Computed values

Q: What does r2SCAN give for the Hf-Mn-Ga compound HfMnGa (I4mm) (remark: doubtful: the gap is so narrow that the bands may be crossed or inverted)?
A: The calculated smallest direct gap is 0.659 eV.

Q: What does WC give for ScSbO4 (Cmmm) (-2% biaxial strain in the (010) plane)?
A: The calculated smallest direct gap is 2.060 eV.

Task: estimate the rVV10 result for BeC2 (P42/mnm).
Answer: calculated smallest direct gap 2.379 eV

Task: estimate the HSE06 result for strontium hexafluoroplumbate (P312).
Answer: calculated smallest direct gap 5.977 eV

Task: estimate the HSE06 result for Ga4HgP4Se (R3m) (-0.75% biaxial strain in the (0001) plane).
Answer: calculated smallest direct gap 1.657 eV, energy relative to the unstrained cell 1.309 meV/atom and mean in-plane stress, positive in tension -1.299 GPa

Q: What does LDA give for Al2Ga2As3Sb (R3m) (remark: doubtful: the gap is so narrow that the bands may be crossed or inverted)?
A: The calculated smallest direct gap is 0.049 eV.

Q: What does HSE03 give for Cd2Mg2SeTe3 (P3m1)?
A: The calculated smallest direct gap is 1.864 eV.

Measurements on unstrained CaMoO4 (I41/a) find a band gap of 4.76 eV (single crystal, optical absorption edge).
Q: What does HSE06 give for scheelite-type CaMoO4 (I41/a) (+1% biaxial strain in the (110) plane)?
A: The calculated smallest direct gap is 4.839 eV.

Task: estimate the revPBE0 result for ZnAg2SiO4 (Pc) (-3% biaxial strain in the (001) plane).
Answer: calculated smallest direct gap 3.228 eV

Task: estimate the r²SCANh result for silicon ditelluride (I-42d) (+1.6% uniaxial strain along [001]).
Answer: calculated smallest direct gap 2.268 eV

Experiment gives Mg2GeSe4 (orthorhombic, Pnma) at ambient pressure a band gap of 2.02 eV (single crystal).
Task: estimate the PBE0 result for Mg2GeSe4 (Fd-3m) (at 3 GPa).
Answer: calculated smallest direct gap 0.980 eV

Q: What does HSE06 give for WMo3S6Te2 (P3m1)?
A: The calculated smallest direct gap is 1.691 eV.